[r2SCAN] silicon dioxide (SiO2) (space group C222_1, orthorhombic): theoretical lowest direct bandgap = 6.331 eV; vs observed: SiO2 (P42/mnm): optical gap = 8.75 eV (single crystal, 290 K, optical absorption threshold)
[LDA] ScAlN2 (space group P4/mmm), (110) surface, 10.7 Å film: theoretical lowest direct bandgap = 1.168 eV
[revPBE] Li2AgCl3 (space group Immm, orthorhombic), (010) surface plane, 13.1 Å film: theoretical lowest direct bandgap = 3.050 eV
[r²SCAN+D3(BJ)-ATM] CsKPtCl3Br3 (space group R3m, rhombohedral), (11-20) surface plane, 15.0 Å film: theoretical lowest direct bandgap = 1.925 eV